When TiSiC₂ [P3m1, #156] is calculated with r2SCAN, the atomic volume is 11.7 Å³ per atom.

We ran PBEsol on Sr₃SiSe [P3m1, #156] (at 4 GPa) (remark: doubtful) and found that its hole effective mass m_h* harmonically averaged over directions is 0.317 mₑ.

We ran PBEsol on Si₄Ge₃C [P4̄3m, #215] and found that its cell length a is 5.234 Å, its volumetric mass density is 3.963 g/cm³, its ⟨d_NN⟩ is 2.143 Å, its minimum distance from Ge to its nearest neighbors is 2.364 Å and its largest Ge–ligand distance in the first coordination shell is 2.364 Å.

When WMo [Cmmm, #65] (+0.75% biaxial strain in the (010) plane) is calculated with PW91, the atomic volume is 16.1 Å³ per atom.

When LaAl₃C₃ [P6₃/mmc, #194] (-2.4% biaxial strain in the (0001) plane) is calculated with SevenNet-0 (machine-learned potential), the atomic volume is 13.0 Å³ per atom.

We ran PBEsol on CuAu-ordered GaAlN₂ [P4̄m2, #115] and found that its calculated direct band gap is 2.799 eV.

We ran PBEsol on VAlO₃ [R3̄, #148] (-1.5% biaxial strain in the (0001) plane) (remark: doubtful: the average over energy may be far from the value at the Fermi level itself, and can even change the other way) and found that its electronic DOS in a window of about ±0.2 eV centered on the Fermi energy is 0.500 states/eV per atom.

We ran PBEsol on Sc₂AlPAs₂ [P6̄m2, #187] and found that its volumetric mass density is 3.138 g/cm³, its ⟨d_NN⟩ is 2.516 Å, its cell length a is 4.396 Å, its unit-cell parameter c is 9.415 Å and its average distance from the Al site to its 3 nearest neighbors is 2.538 Å.

When GeSiO4 [P-6m2] is calculated with HSE06@PBE, the calculated direct band gap is 6.233 eV.

We ran PBEsol on VNbO₄ [P4̄m2, #115] (remark: without LO-TO splitting) and found that its top zone-centre optical mode is 681 cm^-1.

Experimentally, unstrained Cu2ZnSnS4 (I-4) has a volume of 20.02 Å³/atom (293 K, diffraction). When kesterite-type CZTS (+0.8% biaxial strain in the (001) plane) is calculated with PET-OMat-S (machine-learned potential), the atomic volume is 20.5 Å³ per atom.

When Bi₃SbTe₆ [R3m, #160] (-1.5% biaxial strain in the (0001) plane) is calculated with HSE03, the calculated direct band gap is 0.668 eV.